First-principles data

ordered In0.75Al0.25Sb (Pmm2), -0.75% isotropic strain within the (100) plane
functional: PBE0
calculated direct band gap: 1.490 eV

CdZn3SO3 (Pm)
functional: HSE06@PBE
calculated direct band gap: 1.476 eV

CdMn3Rh8O16 (P-4m2)
functional: PBE+U
largest atomic spin magnetic moment: 4.570 μB

RuCoNi2Si8 (P2/m)
functional: PET-OMat-S (machine-learned potential)
bulk modulus B: 160 GPa

SbO (Pm-3m)
functional: MACE-MPA-0 (machine-learned potential)
polycrystalline longitudinal sound velocity: 4.853 km/s
transverse sound velocity v_t of the polycrystalline aggregate: 2.053 km/s
θ_D from the mean sound velocity: 268.6 K

GeSi5N8 (Pm), +2% biaxial strain in the (001) plane
functional: r2SCAN
volume per atom: 11 A^3/atom

iron platinum (FePt) (Imm2), under +5.4% shear between [100] and [010]
functional: PBEsol
nearest-neighbor distance averaged over all atoms: 2.598 Å
shortest center-to-vertex distance in the Pt coordination polyhedron: 2.598 Å
maximum first-shell bond length around platinum: 2.773 Å

Ge2BiSb3S8 (Cm)
functional: rev-vdW-DF2
formation energy from the elements: -0.2 eV atom⁻¹

delta′-niobium nitride, -1% [0001] uniaxial strain
functional: PET-OMAD-S (machine-learned potential)
volume per atom: 10 A^3/atom
measured: unstrained NbN (P63/mmc): volume = 10.55 Å³/atom (diffraction)

Cd4SSeTe2 (Pm)
functional: PBE+D3
electron band mass: 0.05 m₀

cubic GeTe (Fm-3m)
functional: GW (G0W0 from LDA)
calculated direct band gap: 0.397 eV

La2CrVO6 (R-3)
functional: PBEsol
remark: not the ground state
DOS near E_F (about ±0.2 eV): 0.622 states/eV per atom
spin polarization near the Fermi level: 98.34 %
largest atomic spin magnetic moment: 2.301 μB

Ti12In2GaSn (P-6m2)
functional: optB88-vdW
calculated band gap: 0.0 eV

Ge3C (P3m1)
functional: GFN1-xTB (tight binding)
minimum optical phonon frequency ω_min at the Γ point (imaginary modes negative): 58.28 cm⁻¹

SrCaGa2H2F8 (I4/mmm), -1% isotropic strain within the (100) plane
functional: PBEsol
c lattice constant: 6.548 Å
ρ: 3.818 g/cm³
nearest-neighbor distance averaged over all atoms: 1.914 Å
shortest center-to-vertex distance in the F coordination polyhedron: 1.925 Å
maximum first-shell bond length around fluorine: 1.928 Å
out-of-plane strain normal to (100): 0.621 %

SnSSe (P3m1)
functional: SevenNet-0+D3(BJ) (machine-learned potential)
volume per atom: 24 A^3/atom

ScGa2AlO6 (Cm), -1.5% isotropic strain within the (100) plane
functional: PBE
remark: doubtful
hole effective mass (harmonic mean over directions): 2.349 m₀

ferroelectric lithium tantalate (R3c)
functional: LDA
volume per atom: 10 A^3/atom
measured: volume = 10.56 Å³/atom (diffraction)

Ba3HfSn2O9 (P4/mmm)
functional: HSE06@PBE
calculated band gap: 3.3 eV

Y2NF2Br (P-6m2), at 3 GPa
functional: LDA
volume per atom: 16 A^3/atom

TaSiCSn (Pmm2)
functional: rev-vdW-DF2
DOS near E_F (about ±0.2 eV): 0.521 states/eV per atom

Sr2NbPbO6 (P4/mmm)
functional: TPSS
remark: doubtful: it includes the strain energy of another functional's geometry
formation energy from the elements: -2.3 eV atom⁻¹

cristobalite-type boron arsenate, -3% isotropic strain within the (001) plane
functional: PET-OMat-S (machine-learned potential)
volume per atom: 12 A^3/atom
measured: unstrained BAsO4 (I-4): volume = 11.26 Å³/atom (diffraction)

ordered NiSe0.5S0.5 (P-6m2), cell parameters taken from V2SeS
functional: PBE
DOS near E_F (about ±0.2 eV): 0.769 states/eV per atom
Fermi-surface average of v_F: 3.029 10⁵ m/s